Sr4Rb3KAs4 (space group I4mm) by PBEsol => electron effective mass m* 0.22 m_0
silicon phosphide (space group R-3m), +2% equibiaxial strain in (0001), other strain components zero by rev-vdW-DF2 => calculated E_g 0.3 eV [expt.: unstrained SiP (Cmc21): band gap = 1.71 eV]
MgLiCuSnS4 (space group I-4), +3% biaxial strain in the (001) plane, other dimensions held by SevenNet-l3i5 (machine-learned potential) (remark: without LO-TO splitting) => highest phonon wavenumber at q = 0 (without LO–TO splitting) 311 cm-1
TaAsO5 (space group P4/nmm) by vdW-DF2 => electron effective mass m* 0.51 m_0
BiLaNa2Se2S2 (space group P2/m) by LDA (VWN) (remark: doubtful) => electron effective mass m* 0.37 m_0
In2Al4P3Bi3 (space group P3m1) by MACE-MPA-0 (machine-learned potential) (remark: doubtful: it relaxed to a cell whose proportions differ from the given one's by over 8%) => enthalpy of formation -0.1 eV per atom
In2AlN3 (space group P3m1) by PBEsol => cell volume per atom 14 Å³/atom
LiRbCl2 (space group P4/nmm), +0.8% [001] uniaxial strain by r2SCAN => low-frequency dielectric constant 7